First-principles data

compound, symmetry, system, method, remark, calculated direct band gap [eV], experiment
ZnTe (zinc telluride), "F-43m, cubic", "(110) surface plane, t_film = 17.2 Å", GGA-PBEsol, -, 1.578, bulk ZnTe (F-43m): band gap = 2.26 eV (bulk)
Sb4Se3Te3, Cm, -, HSE06+D3(BJ), -, 0.209, -
ZrSSe, P3m1, -, LDA, -, 1.118, -
pyrite-type magnesium fluoride, -, "(001) surface plane, t_film = 5.0 Å", PBE0@PBE, -, 8.658, bulk MgF2 (P42/mnm): band gap = 12.4 eV (reflectance)
SrPbBr2I2, "C2/m, monoclinic", "2D slab, 2-layer slab", HSE06@PBE, -, 3.769, -
Pb2SnGeS4, Pm, -, HSE06@PBE, -, 1.606, -
Ga3P2As, "I-4m2, tetragonal", "(100) surface plane, t_film = 5.8 Å", HSE06@PBE, -, 1.389, -
Ga5P4As, "Cm, monoclinic", "(010) surface plane, t_film = 5.9 Å", PBE0@PBE, -, 2.198, "GaP0.8As0.2 (alloy, F-43m): smallest direct gap = 2.44 eV (polycrystal, 1e+17 carriers per cm³, 300 K, electroreflectance)"
alpha-cristobalite germanium dioxide, "P41212, tetragonal", "(100) surface plane, t_film = 10.0 Å", GGA-PBEsol, -, 3.229, "bulk GeO2 (rutile, P42/mnm): band gap = 4.68 eV (10 K, optical absorption)"
2H-tungsten ditelluride, -, -, HSE06@PBE, "doubtful: the step to a band edge, which was taken from another method's bands, may not hold here", 1.440, -
AlBN2, "P3m1, trigonal", "(11-20) surface plane, t_film = 8.6 Å", HSE06@PBE, -, 3.895, -
CdO (cadmium oxide), "Fm-3m, cubic", "(001) surface plane, t_film = 9.4 Å", r2SCAN+D3(BJ), -, 1.552, "CdO (Fm-3m): smallest direct gap = 2.26 eV (polycrystal, optical, degenerate n-type, annealed at 900 C, Burstein shifted, photocurrent spectroscopy)"
Zn6SeTe5, "C2, monoclinic", "(100) surface plane, t_film = 12.7 Å", PW91, -, 1.678, -
tetradymite Bi2Te2S, -, "2D slab, 2-layer slab", HSE, -, 1.116, "bulk Bi2Te2S (R-3m): band gap = 0.22 eV (polycrystal, from the Seebeck coefficient against temperature)"
Ge3N4 (germanium nitride), -, "(0001) thin film, about 8 Å thick, with phosphorus in place of the outermost nitrogen", GGA-PBE, -, 0.969, -
SiS2, P21/c, "sheet, 1 layer", PBE+D3(BJ), -, 3.462, -
SiGe, "Ama2, orthorhombic", -, PBE0@PBE, -, 1.662, -
Al2O3, R-3, "(11-20) surface, 9.7 Å film", LDA, -, 3.566, "bulk Al2O3 (α (sapphire), R-3c): band gap = 8.8 eV"
Ca2PbF6, "P-3m1, trigonal", "(10-10) surface plane, t_film = 3.5 Å", PBE0@PBE, -, 7.013, -
wurtzite gallium nitride, -, "(10-10) surface plane, t_film = 8.3 Å", PBE0@PBE, -, 3.549, "bulk GaN (2H, P63mc): band gap = 3.39 eV (direct)"
AgP2BiSe6, "R-3, rhombohedral", "2D slab, 2-layer slab", HSE06@PBE, -, 2.427, "bulk AgP2BiSe6 (R-3): smallest direct gap = 1.67 eV (20 K, micro-thermoreflectance)"
1T-HfSe2, P-3m1, "sheet, 2 layers", r2SCAN+rVV10, -, 1.768, "bulk HfSe2 (1T, P-3m1): smallest direct gap = 2.02 eV (reflectivity)"
alumotantite (aluminum tantalate), -, -, PBE0@PBE, -, 6.035, -
In3PAsSb, "Imm2, orthorhombic", -, HSE, -, 0.719, -
chalcopyrite silver aluminum selenide, -, -, GGA-PBEsol, -, 1.079, band gap = 2.55 eV (chalcopyrite)
LiPS3, "C2/m, monoclinic", "(110) surface plane, t_film = 16.9 Å", PBE0@PBE, -, 3.913, -
AuI (gold(I) iodide), "P42/ncm, tetragonal", "2D slab, 3-layer slab", rVV10, -, 1.534, -
GaAl3N4, "Pmn21, orthorhombic", "(100) surface plane, t_film = 6.3 Å", GGA-PBE, -, 2.555, "Al0.75Ga0.25N (alloy, wurtzite, P63mc): band gap = 5.25 eV (film, 300 K, deep-UV photoluminescence)"
Al6As2PSb3, "Cm, monoclinic", "(010) surface plane, t_film = 18.7 Å", PW91, -, 0.978, -
tetragonal γ-lithium aluminate, -, "(001) surface plane, t_film = 4.7 Å", HSE06@PBE, -, 5.115, -
SnSSe, "C2/m, monoclinic", -, HSE06@PBE, -, 1.717, -
NaSrAs, "P-62m, hexagonal", "(10-10) surface plane, t_film = 13.5 Å", PW91, -, 0.492, -